First-principles data

Crystal  Symmetry  System  Theory  Remark  Result  measured
RuIr3  P4/mmm  Au substituting for Ir (next to 8 Ir and 4 Ru), 1 in 24  PBEsol  -  D(E) averaged from about 0.4 eV below to about 0.4 eV above EF 0.918 states/eV per atom  -
LaHCl2  R3m, No. 160  neutral V_La, supercell of 28 atoms  N12  -  cell spin magnetic moment 1.001 Bohr magnetons  -
CrTiN2  P-3m1, No. 164  Mn_Cr (site 1 of 2), 1/12 substitution  HSE06  not the ground state  substitutional energy 0.7 eV  -
chalcopyrite zinc tin diphosphide  I-42d, No. 122  Hf_Sn, 1/8 substitution  HSEsol  -  calculated largest energy gap near the Fermi level 1.702 eV; calculated E_gap (HOMO-LUMO) 1.702 eV  undoped ZnSnP2 (chalcopyrite, I-42d): band gap = 1.64 eV (photoelectrochemical measurement)
Pd2WNbSi2  P21/m, No. 11  -  r2SCAN  -  D(E) averaged from about 0.4 eV below to about 0.4 eV above EF 0.437 states/eV per atom  -
AlMnCr  I4mm, No. 107  -  MACE-MPA-0 (machine-learned potential)  -  cell volume per atom 12 Å^3/atom  -
L12 Cu3Au  Pm-3m, No. 221  (3 1 1)-oriented surface, 5.6 Å thick layer  r2SCAN  -  WF 4.7 eV  -
TaBiSn2O6  R3, No. 146  Ga_Sn (site 2 of 2), 1/8 substitution  PBEsol  -  cell spin magnetic moment 1 Bohr magnetons; largest single-site spin moment (m_max) 0.710 Bohr magnetons  -